formula & space group & system & theory & heat of formation [eV per atom] & measured \\
\hline
Pr$_{2}$HgO$_{2}$ & I4/mmm, no. 139 & - & r2SCAN & -2.55 & - \\
Cu2MgZrSe4 & I-42m & - & r2SCAN+rVV10 & -0.89 & - \\
AgZn2BO4 & I-42m & - & r2SCAN+rVV10 & -1.67 & - \\
Cu2BeSiTe4 & I-42m & - & HSE06+D3 & -0.18 & - \\
wurtz-stannite Cu$_{2}$MgSiS$_{4}$ & - & - & HSE06+D3 & -0.86 & - \\
Cu2Cd3P10 & R3m & - & r2SCAN+rVV10 & -0.18 & - \\
Sr$_{4}$IrZn$_{3}$ & Pmm2, no. 25 & - & PBEsol & -0.20 & - \\
Mo$_{9}$O$_{26}$ & P2/c, no. 13 & - & r2SCAN+U & -1.92 & Mo9O26 (phase not stated): formation enthalpy -6531 kJ/mol \\
TiS2 & R-3m & - & r2SCAN+rVV10 & -1.50 & TiS2 (P-3m1): formation enthalpy -407 kJ/mol (powder, thermochemical tables of Kubaschewski et al.) \\
La2Ir2Cu & Immm & - & r2SCAN & -0.62 & - \\
perovskite CaZrS$_{3}$ & - & - & r2SCAN+rVV10 & -2.05 & - \\
ordered GaSe$_{0.75}$S$_{0.25}$ & P6$_{3}$mc, no. 186 & - & r2SCAN+rVV10 & -0.69 & - \\
ordered Mg$_{0.25}$Cd$_{0.75}$Te & Amm2, no. 38 & - & HSEsol & -0.66 & - \\
PdCu & I4$_{1}$/amd, no. 141 & - & r2SCAN & -0.10 & PdCu (Pm-3m): formation enthalpy -25.3 kJ/mol \\
BaCo$_{2}$(AsO$_{4}$)$_{2}$ & R$\bar{3}$, no. 148 & - & r2SCAN+U & -1.86 & - \\
W3Re & Pm-3n & - & r2SCAN & 0.03 & - \\
TiMo$_{2}$B$_{2}$ & P4/mbm, no. 127 & - & r2SCAN & -0.68 & - \\
Ba$_{2}$ZrTiO$_{6}$ & Fm$\bar{3}$m, no. 225 & - & r2SCAN & -3.50 & - \\
YMoN$_{3}$ & Pna2$_{1}$, no. 33 & - & r2SCAN & -1.07 & - \\
Sr$_{8}$Pd$_{23}$NbO$_{32}$ & Imm2, no. 44 & - & r2SCAN & -1.36 & - \\
Zn3In2Te6 & C2 & - & r2SCAN+rVV10 & -0.48 & - \\
NaIrBi & P4/nmm & - & r2SCAN & -0.09 & - \\
K$_{16}$Bi$_{7}$ScCl$_{40}$ & Cm, no. 8 & - & HSEsol & -1.71 & - \\
Ga$_{4}$GeSb$_{2}$Se & I$\bar{4}$, no. 82 & - & r2SCAN & -0.28 & - \\
ScFe$_{3}$Co$_{8}$Ga$_{4}$ & R$\bar{3}$m, no. 166 & - & r2SCAN & -0.25 & - \\
LiNi$_{2}$O$_{4}$ & Imma, no. 74 & - & r2SCAN+U+rVV10 & -1.22 & - \\
Sr4AlSn5O16 & Cm & - & r2SCAN & -2.27 & - \\
CrTa$_{2}$S$_{6}$ & P$\bar{3}$1m, no. 162 & - & r2SCAN+rVV10 & -1.11 & - \\
Zn3Al2Se6 & R3 & - & r2SCAN+rVV10 & -0.90 & - \\
Ni & - & no spin & r2SCAN & 0.12 & - \\
ReSi & P4/nmm, no. 129 & - & r2SCAN & -0.29 & ReSi (P213): formation enthalpy -52.9 kJ/mol (298 K) \\
Mg$_{2}$GaPN$_{4}$ & Pmn2$_{1}$, no. 31 & - & r2SCAN+rVV10 & -1.03 & - \\